Simulation summary

- silver indium telluride (AgInTe2) [I-42d, no. 122]: revTPSS formation energy from the elements -0.18 eV/atom [measured: formation enthalpy -123 kJ/mol]
- Ga2Al3P4As [Imm2, no. 44], external pressure of 2 GPa: evGW0@r2SCAN calculated minimum vertical band gap 2.294 eV
- vanadium palladium nickel germanide (VPdNi2Ge2) [P4mm, no. 99]: r²SCAN lowest zone-centre optic mode frequency (negative when imaginary) 97.04 cm⁻¹
- barium palladium germanide (BaPdGe2) [R-3m, no. 166]: r²SCAN room-temperature resistivity 38.4 micro-ohm cm
- VPb2Br6 [C2/m], on the lattice of VPb2I6: HSE12s max. atomic spin moment ms 2.752 Bohr magnetons
- MgLa2TiO6 [C2/m]: r²SCAN formation energy from the elements -3.63 eV/atom
- V-Ru compound VRu [P4/nmm, no. 129]: LAK atomic volume 14.0 Å3/atom [measured: VRu (Pm-3m): volume 13.50 Å³/atom (diffraction)]
- barium niobium oxide (BaNb2O6) [C2/m, no. 12], -1.6% axial strain in the [001] direction: HSE06 calculated energy band gap 5.03 eV [measured: unstrained BaNb2O6 (C2221): band gap 3.77 eV (powder, diffuse reflectance)]
- cadmium aluminum bismuth selenide (CdAlBiSe) [R3m, no. 160]: r²SCAN crystal density 5.836 g cm⁻³, average nearest-neighbor distance 2.576 Å, lattice parameter along the a axis 4.429 Å, c-axis lattice parameter 21.48 Å, ⟨d⟩ from the Bi site to its 4 NNs 2.751 Å
- MgIn2HfO6 [R3]: GGA-PBEsol VRH shear modulus G 68.73 GPa, Young's modulus (Voigt–Reuss–Hill average) 180.3 GPa, elastic constant C11 277.7 GPa, elastic constant C12 136.3 GPa, elastic constant C13 101.2 GPa
- calcium scandium tin oxide (CaSc2SnO6) [R3, no. 146]: r²SCAN ΘD (elastic) 578.6 K
- InN [F-43m], -0.8% biaxial strain in the (001) plane: vdW-DF2 strain energy 0.963 meV atom⁻¹, average in-plane stress (tensile positive) -1.021 GPa